Computed values

| Crystal | Symmetry | System | Method | Remark | Result | experimental value |
|---|---|---|---|---|---|---|
| trigonal TiSSe | P3m1, no. 156 | in the unit cell of HfSSe | PBE+D3(BJ) | - | second-order elastic constant C33 11.50 GPa; second-order elastic constant C44 8.63 GPa | - |
| hexagonal NaSb | P63/mmc, no. 194 | initialized in the NiAs-type phase | PBE+D3 | - | volume 28 Å³ per atom | NaSb (P21/c): volume = 29.80 Å³/atom (diffraction) |
| Ba4CuCrO6 | Cmcm | - | PBE+U | - | largest atomic spin magnetic moment 2.910 μ_B | - |
| cubic Ca2HfSnO6 | Fm-3m, no. 225 | - | PBE | - | mass density 5.759 g cm⁻³; average nearest-neighbor distance 2.209 Å; lattice parameter along the a axis 8.173 Å; average distance from the Ca site to its 12 nearest neighbors 2.890 Å | - |
| zinc-blende InAs | F-43m | -1.2% biaxial strain in the (111) plane | CHGNet 0.3.0 (machine-learned potential) | without LO-TO splitting | highest Γ-point phonon frequency 125 cm-1 | unstrained InAs (F-43m): highest zone-centre phonon = 215 cm⁻¹ (polycrystal, far-infrared reflectivity) |
| monoclinic SnSSe | C2/m, no. 12 | [010] axis strained uniaxially by +1% | PBE | doubtful: it includes the strain energy of another functional's geometry | E_strain -0.533 meV per atom | - |
| B5N3Sb2 | R3m | - | PBEsol | - | density of states within about 0.2 eV of the Fermi energy 0.173 states/eV per atom | - |
| AlInN2 | R-3m | - | SCAN | - | volume 10 Å³ per atom | - |
| V5B2Si T2 phase | - | -2% biaxial strain parallel to (001) | PBEsol | - | theoretical band gap Eg 0.0 eV | - |
| TiVO4 | - | freestanding sheet, uniaxial strain of +1.5% in the sheet plane, transverse to the shortest primitive vector | PBEsol | - | density of states within about 0.2 eV of the Fermi energy 0.525 states/eV per atom; spin polarisation near the Fermi level 99.77 %; largest atomic spin magnetic moment 0.942 μ_B; E_strain 2.213 meV per atom; σ2D (uniaxial, tensile positive) 2.082 N/m | - |
| Li8Se3O | Pm-3m | on the lattice of Li8S3O | HSE06@PBE | - | theoretical smallest direct gap 3.446 eV | - |
| GeSc2SeTe3 | Imm2 | - | PBE | - | theoretical band gap Eg 0.2 eV | - |
| rhombohedral Ni2Cu5 | R-3m, no. 166 | -1.2% biaxial strain parallel to (0001) | LDA | - | density of states within about 0.2 eV of the Fermi energy 0.509 states/eV per atom; E_strain 4.091 meV per atom; mean biaxial stress (tension positive) -5.196 GPa | - |
| monoclinic Ag2In3 | C2/m, no. 12 | - | PBEsol | doubtful: the k-mesh, or the interpolation on it, may be too coarse | lattice parameter along the a axis 5.756 Å; cell length b 3.211 Å; unit cell dimension c 11.56 Å; average nearest-neighbor distance 2.891 Å; angle β between the conventional lattice vectors a and c 98.93 °; shortest In–neighbor distance in the first coordination shell 2.890 Å | - |
| HfO2 | P42/nmc | -1% biaxial strain in the (001) plane | PBE | - | out-of-plane strain normal to (001) 0.441 % | - |
| orthorhombic HfSi (hafnium monosilicide) | Cmmm, no. 65 | - | LDA | - | density of states within about 0.2 eV of the Fermi energy 0.473 states/eV per atom | - |
| monoclinic ordered Ge1.5Si1.5N4 | C2, no. 5 | -1.2% biaxial strain parallel to (010) | SevenNet-l3i5 (machine-learned potential) | - | volume 11 Å³ per atom | - |
| trigonal ZrTaN2 | P-3m1, no. 164 | - | PBEsol | - | ΔHf -1.3 eV atom⁻¹ | - |
| YCo2Ge2 | I4/mmm | - | PBEsol | - | density of states within about 0.2 eV of the Fermi energy 0.640 states/eV per atom; ħω_p (directional average) 3.852 eV; ħω_p,ab 3.223 eV; bare c-axis plasma frequency ωp,c 4.871 eV; directionally averaged resistivity–mean free path product 13.89 10⁻¹⁶ Ω m²; bulk resistivity × MFP, basal plane 17.14 10⁻¹⁶ Ω m² | - |
| orthorhombic Sr3HfPb2O9 | Cmmm, no. 65 | - | PBE | - | directionally averaged hole effective mass (harmonic mean) 1.296 mₑ | - |
| tetragonal perovskite lead titanium oxide | - | [001] axis strained uniaxially by -1.6% | GW (G0W0@PBE) | - | theoretical smallest direct gap 4.610 eV | - |
| Zn2SSe | P3m1 | +0.8% biaxial strain in the (0001) plane | LAK | - | CBM effective mass 0.19 mₑ | - |
| WC-type niobium mononitride | P-6m2, no. 187 | [1-100] axis strained uniaxially by +1% | PET-MAD-S 1.6 (machine-learned potential) | - | E_strain 1.449 meV per atom; uniaxial stress (+ tensile, − compressive) 4.247 GPa | - |
| monoclinic ordered Bi2Se1.5Te1.5 | Pm, no. 6 | - | MACE-MPA-0+D3(BJ) (machine-learned potential) | - | bulk elastic modulus 30 GPa | - |